{"formula": "Ti8CN7", "sg": "#65", "xc": "r²SCAN", "lattice constant a [Å]": 6.010, "lattice constant b [Å]": 12.03, "lattice constant c [Å]": 4.250, "density [g/cm³]": 5.330, "mean distance to the nearest neighbour [Å]": 2.117, "shortest distance from C to its first shell of neighbours [Å]": 2.107}
{"formula": "ZrSi2O6", "sg": "C222", "xc": "rigid-ion Morse (force field)", "volume [Å³/atom]": 18}
{"formula": "Ni4CoSi10", "sg": "#71", "xc": "PET-OMat-S (machine-learned potential)", "bulk modulus [GPa]": 144}
{"formula": "Th2PO2I", "sg": "P4mm", "xc": "MACE-MPA-0 (machine-learned potential)", "elastic constant C44 [GPa]": 20.55, "Poisson's ratio (Hill average)": 0.117, "longitudinal speed of sound in a polycrystal [km/s]": 3.090, "transverse speed of sound in a polycrystal [km/s]": 2.035, "elastic Debye temperature [K]": 237.1}
{"formula": "Ge2Sb2Te5", "sg": "Cm", "case": "+1% biaxial strain in the (001) plane", "xc": "GGA-PBE", "remark": "doubtful", "energy relative to the unstrained cell [meV/atom]": 1.530}
{"formula": "GeSiCSn", "sg": "#156", "case": "(0001)-plane biaxial strain: +2.4%", "xc": "PET-MAD-S 1.6 (machine-learned potential)", "energy relative to the unstrained cell [meV/atom]": 14.08, "mean in-plane stress, positive in tension [GPa]": 4.899}
{"formula": "GeSe2", "sg": "#137", "xc": "HSE", "computed smallest direct gap [eV]": 1.033, "experiment": "GeSe2 (P21/c): band gap = 2.5 eV (crystalline)"}
{"formula": "AlTiN2", "sg": "#122", "xc": "GGA-PBEsol", "volume [Å³/atom]": 11}
{"formula": "ZnSiN2", "sg": "#187", "xc": "PBE+D3", "volume [Å³/atom]": 12}
{"formula": "ZnCd2F2Br4", "sg": "Immm", "xc": "PBE0@PBE", "computed band gap [eV]": 3.7}
{"formula": "SbNbC2", "case": "2D sheet, +2.4% in-plane uniaxial strain perpendicular to the shortest lattice vector, other dimensions fixed", "xc": "PBE+SOC", "remark": "doubtful", "ionization energy [eV]": 5.7}
{"formula": "SnTiCaSrO6", "sg": "#82", "case": "(100)-plane biaxial strain: -0.5%", "xc": "GGA-PBE", "energy relative to the unstrained cell [meV/atom]": 0.697, "mean in-plane stress, positive in tension [GPa]": -1.583}
{"formula": "Si2GeSn", "sg": "Cm", "case": "-2.4% uniaxial strain along [100]", "xc": "LDA", "lattice constant a [Å]": 20.63, "lattice constant b [Å]": 4.012, "lattice constant c [Å]": 7.088, "density [g/cm³]": 4.439, "mean distance to the nearest neighbour [Å]": 2.411, "shortest distance from Ge to its first shell of neighbours [Å]": 2.414}
{"formula": "CdZnO2", "sg": "R3m", "case": "+3% uniaxial strain along [0001]", "xc": "PET-OMat-S (machine-learned potential)", "lowest optical phonon at the zone centre (negative if imaginary) [cm⁻¹]": 68.49}
{"formula": "8H-ZnS", "sg": "P63mc", "case": "-4.5% biaxial strain in the (0001) plane", "xc": "GGA-PBEsol", "strain normal to the (0001) plane [%]": 3.066}
{"formula": "B2 FeCo", "sg": "#221", "xc": "GGA-PBEsol", "density of states within about 0.2 eV of the Fermi level [states/eV per atom]": 0.825, "mean Fermi velocity [10⁵ m/s]": 3.618, "spin polarisation near the Fermi level [%]": -62.20, "largest spin moment on one atom [μB]": 2.715, "experiment": "ordered moment = 2.9 μB (for Fe)"}
{"formula": "Ni2CoRuSi8", "sg": "#10", "xc": "PET-OMat-S (machine-learned potential)", "bulk modulus [GPa]": 160}
{"formula": "MoWTe4", "sg": "#187", "case": "(0001)-plane biaxial strain: +1.5%", "xc": "rev-vdW-DF2", "remark": "doubtful", "mean electron mass [m_e]": 0.79}
{"formula": "RuSnPb2O6", "sg": "#123", "xc": "BLYP", "density of states within about 0.2 eV of the Fermi level [states/eV per atom]": 0.430}
{"formula": "Ge3Si5", "sg": "#156", "case": "(0001)-plane biaxial strain: -0.5%", "xc": "Tersoff (force field)", "remark": "without LO-TO splitting", "top optical phonon [cm-1]": 517}
{"formula": "SrTi2SnO6", "sg": "P4/mmm", "case": "at 4.5 GPa", "xc": "r²SCAN", "lattice constant a [Å]": 3.887, "lattice constant c [Å]": 7.780, "density [g/cm³]": 5.624, "mean distance to the nearest neighbour [Å]": 2.103, "shortest distance from Sn to its first shell of neighbours [Å]": 2.748, "longest distance from Sn to its first shell of neighbours [Å]": 2.766}
{"formula": "Li4YVO6", "sg": "C2", "xc": "GGA-PBEsol", "hole mass (harmonic mean over directions) [m_e]": 1.658}
{"formula": "AgAlTe2", "sg": "Amm2", "case": "at 1 GPa", "xc": "PBE+D3(BJ)", "density of states within about 0.2 eV of the Fermi level [states/eV per atom]": 0.241, "mean Fermi velocity [10⁵ m/s]": 8.990}
{"formula": "RuGe", "sg": "#62", "xc": "GGA-PBEsol", "density of states within about 0.2 eV of the Fermi level [states/eV per atom]": 0.792}
{"formula": "Co6Lu3Ge2", "sg": "#229", "xc": "GGA-PBE", "largest spin moment on one atom [μB]": 0.690}
{"formula": "rock-salt NaF", "sg": "Fm-3m", "xc": "GW (G0W0@LDA)", "computed band gap [eV]": 10.7, "experiment": "optical gap = 10.6 eV (lowest absorption peak)"}
{"formula": "MoTe2", "case": "2D sheet", "xc": "GGA-PBE", "computed band gap [eV]": 1.0}
{"formula": "Au2Ge", "sg": "#227", "xc": "GGA-PBEsol", "volume [Å³/atom]": 19}
{"formula": "AlBaSi", "sg": "#187", "case": "(0001)-plane biaxial strain: -0.5%", "xc": "GGA-PBEsol", "density of states within about 0.2 eV of the Fermi level [states/eV per atom]": 0.570, "mean Fermi velocity [10⁵ m/s]": 4.266, "energy relative to the unstrained cell [meV/atom]": 0.661, "mean in-plane stress, positive in tension [GPa]": -0.730}
{"formula": "GeSn2N4", "sg": "#11", "case": "uniaxially strained by +1.5% along [001]", "xc": "r²SCAN", "lattice constant a [Å]": 8.525, "lattice constant b [Å]": 3.306, "lattice constant c [Å]": 8.744, "density [g/cm³]": 5.682, "mean distance to the nearest neighbour [Å]": 1.924, "shortest distance from N to its first shell of neighbours [Å]": 1.832}
{"formula": "1T-PdTe2", "xc": "optB88-vdW", "remark": "without LO-TO splitting", "top optical phonon [cm-1]": 181}
{"formula": "GaIn2Sb3", "sg": "#156", "xc": "PBE+D3", "shear modulus (Hill average) [GPa]": 22.27, "Young's modulus (Hill average) [GPa]": 56.88, "elastic constant C11 [GPa]": 75.70, "elastic constant C12 [GPa]": 27.36, "elastic constant C13 [GPa]": 23.74, "elastic constant C33 [GPa]": 82.12}